When a (11-20)-oriented surface of 3R-ScAgO2 (4.8 Å slab) is calculated with HSE06, the calculated smallest direct gap is 3.683 eV. When an atomically thin sheet of InGa5Te4S2 (Cm) (2-layer slab) is calculated with LDA, the calculated smallest direct gap is 1.230 eV. We ran HSE06 on the (100) surface of RuSeTe (P21/c) (12.3 Å film) and found that its calculated smallest direct gap is 1.491 eV. When the (001) surface of pyrite-type GeN2 (Pa-3) (11.7 Å film) is calculated with HISS, the calculated smallest direct gap is 3.436 eV. When HgAsP (R3m) is calculated with r2SCAN, the calculated smallest direct gap is 1.553 eV. We ran HISS on an atomically thin sheet of InGaSSe (P3m1) (4-layer slab) and found that its calculated smallest direct gap is 2.096 eV and its hole conductivity effective mass (directional harmonic mean) is 5.407 mₑ. When a film, in (100) orientation, of K2NaNbSe4 (approximately 12 Å thick, indexed in the ordered unit cell, with Te on the outermost Se sites) is calculated with HISS+SOC, the calculated smallest direct gap is 2.269 eV. We ran rVV10 on ScTeI (Pmmn) and found that its calculated smallest direct gap is 0.660 eV. When a (10-10)-oriented surface of Cs4RbCuSb2 (R-3m) (9.1 Å slab) is calculated with HSE06, the calculated smallest direct gap is 0.278 eV. When a (11-20)-oriented surface of NaLi2LaP2 (P-3m1) (10.7 Å slab) is calculated with HISS, the calculated smallest direct gap is 1.955 eV. When the (010) surface of Cs2SiH2F4 (C2/m) (11.8 Å film) is calculated with N12-SX, the calculated smallest direct gap is 5.233 eV. We ran HSE06 on the (010) surface of Mg3Zn3S5Se (Cm) (5.9 Å film) and found that its calculated smallest direct gap is 3.654 eV. When a (100)-oriented surface of In2Ga3AsSb4 (Imm2) (4.4 Å slab) is calculated with r2SCAN, the calculated smallest direct gap is 1.006 eV. We ran HSE06 on a (11-20)-oriented surface of BaCaAs2 (P-6m2) (9.5 Å slab) and found that its calculated smallest direct gap is 0.535 eV. When a (010)-oriented surface of K2PdS2 (Cmc21) (5.7 Å slab) is calculated with LDA, the calculated smallest direct gap is 1.312 eV. When an atomically thin sheet of W2S3Te (Cm) (thickness 1 layer) is calculated with HSE06+D3(BJ), the calculated smallest direct gap is 2.083 eV. We ran PBEsol+D3(BJ) on a (100)-oriented surface of In5GaSb6 (C2) (6.8 Å slab) and found that its calculated smallest direct gap is 0.388 eV. We ran HISS on a (11-20)-oriented surface of SrCaZn2Si2 (P-3m1) (8.4 Å slab) and found that its calculated smallest direct gap is 1.038 eV. We ran HSE06 on the (100) surface of InAl5As6 (C2) (18.3 Å film) and found that its calculated smallest direct gap is 1.642 eV. We ran HSE03 on a sheet of MoReS4 (Cm) (1 layer) and found that its calculated smallest direct gap is 1.098 eV. When germanium carbide (P-6m2) is calculated with HSE06, the calculated smallest direct gap is 2.338 eV. We ran HSE06@PBE on a (001)-oriented surface of sodium hydride (Fm-3m) (7.2 Å slab) and found that its calculated smallest direct gap is 5.227 eV. We ran r2SCAN+rVV10 on an atomically thin sheet of germanium(II) sulfide (P3m1) (5-layer slab) (remark: doubtful: the gap is so narrow that the bands may be crossed or inverted) and found that its calculated smallest direct gap is 0.723 eV. As measured, bulk GeS (Pnma) has a smallest direct gap of 1.6 eV (single crystal, room-temperature absorption). We ran HSE06+D3(BJ) on a sheet of Mo3Re2S10 (Cm) (2 layers) and found that its calculated smallest direct gap is 0.673 eV.